{"formula": "Ag3Rh", "sg": "No. 221", "xc": "DFT-LDA", "calculated Eg [eV]": 0.0}
{"formula": "V3Co", "sg": "No. 223", "xc": "GGA-PBEsol", "calculated Eg [eV]": 0.0}
{"formula": "GeSi3", "sg": "P3m1", "case": "+1.6% biaxial strain in the (0001) plane", "xc": "AM05", "calculated Eg [eV]": 0.3}
{"formula": "zinc-blende AlAs", "sg": "F-43m", "case": "+2.25% uniaxial strain along [111], other dimensions held", "experiment": "unstrained AlAs (F-43m): band gap 2.2 eV (0 K)", "xc": "HSE", "calculated Eg [eV]": 2.1}
{"formula": "Ga4P3As", "sg": "No. 115", "experiment": "GaP0.75As0.25 (alloy, F-43m): band gap 2.12 eV (300 K, indirect, single-crystal epitaxial film, optical measurement)", "xc": "GW (G0W0 from PBEsol)", "calculated Eg [eV]": 1.9}
{"formula": "tetragonal SrSi2", "experiment": "SrSi2 (P4132): band gap 0.04 eV (infrared optical conductivity)", "xc": "GGA-PBEsol", "calculated Eg [eV]": 0.0}
{"formula": "HfSiC2", "sg": "P3m1", "case": "on the lattice of TiSiC2", "xc": "LAK", "calculated Eg [eV]": 1.7}
{"formula": "Ca3PCl3", "sg": "Pm-3m", "case": "+1.5% biaxial strain in the (001) plane", "xc": "HSE06@PBE", "calculated Eg [eV]": 2.9}
{"formula": "GaBNP", "sg": "P3m1", "case": "+2.4% biaxial strain in the (0001) plane", "xc": "GW (G0W0 from PBE)", "calculated Eg [eV]": 1.4}
{"formula": "SiTi3N2", "sg": "Amm2", "xc": "GGA-PBEsol", "calculated Eg [eV]": 0.0}
{"formula": "lonsdaleite Si", "experiment": "band gap 1.2 eV (4-layer polytype, optical transmission)", "xc": "GW (G0W0 from PBE)", "calculated Eg [eV]": 0.9}
{"formula": "rutile MgF2", "experiment": "band gap 12.0 eV", "xc": "HSE", "calculated Eg [eV]": 9.4}
{"formula": "RhMg", "sg": "Pm-3m", "case": "on the lattice of RhAl", "xc": "r²SCAN", "calculated Eg [eV]": 0.0}
{"formula": "rock-salt NaF", "sg": "Fm-3m", "case": "-1% uniaxial strain along [111]", "experiment": "unstrained NaF (NaCl structure, Fm-3m): band gap 11.6 eV", "xc": "HSE06@PBE", "calculated Eg [eV]": 8.5}
{"formula": "In2AlN3", "sg": "P-3m1", "case": "+4.5% shear strain between [0001] and [11-20]", "xc": "GW (G0W0 from PBEsol)", "calculated Eg [eV]": 1.9}
{"formula": "CuAgI2", "sg": "P-4m2", "xc": "HSE", "calculated Eg [eV]": 2.5}